{"formula": "monoclinic Y2O3", "sg": "C2/m", "xc": "PBEsol", "formation energy [eV/atom]": -3.67, "expt.": "Y2O3 (cubic, Ia-3): formation enthalpy -1905 kJ/mol (thermochemical tables)"}
{"formula": "trigonal AlGa4InN6", "sg": "P3", "xc": "LDA", "remark": "doubtful: it includes the strain energy of another functional's geometry", "formation energy [eV/atom]": -1.00}
{"formula": "orthorhombic CrW", "sg": "Imma", "xc": "r2SCAN+rVV10", "formation energy [eV/atom]": 0.19}
{"formula": "rhombohedral Ni2BaSi", "sg": "R-3m", "xc": "r2SCAN", "formation energy [eV/atom]": -0.44}
{"formula": "tetragonal AgLaMgSi2", "sg": "I-4m2", "xc": "LDA", "remark": "doubtful: it includes the strain energy of another functional's geometry", "formation energy [eV/atom]": -0.47}
{"formula": "orthorhombic potassium lead tribromide (KPbBr3)", "sg": "Cmcm", "xc": "LDA", "remark": "doubtful: it includes the strain energy of another functional's geometry", "formation energy [eV/atom]": -1.49}
{"formula": "monoclinic Mo8Ta3", "sg": "C2/m", "xc": "r2SCAN+rVV10", "formation energy [eV/atom]": -0.15}
{"formula": "hexagonal W2Zr", "sg": "P63/mmc", "xc": "HSE06", "formation energy [eV/atom]": -0.10}
{"formula": "InAu2Sb", "sg": "P4/mmm", "xc": "PET-MAD-S 1.6 (machine-learned potential)", "formation energy [eV/atom]": -0.08}
{"formula": "tetragonal CoIr4", "sg": "I4/m", "xc": "HSE06", "remark": "doubtful: it includes the strain energy of another functional's geometry", "formation energy [eV/atom]": -0.06}
{"formula": "cubic caesium hexachloroosmate(IV) (Cs2OsCl6)", "sg": "Fm-3m", "xc": "MACE-MPA-0 (machine-learned potential)", "formation energy [eV/atom]": -1.35}
{"formula": "monoclinic ordered MoSe0.5Te1.5", "sg": "P2/m", "case": "2D slab, thickness 1 layer", "xc": "HSE06", "remark": "doubtful: it includes the strain energy of another functional's geometry", "formation energy [eV/atom]": -0.42}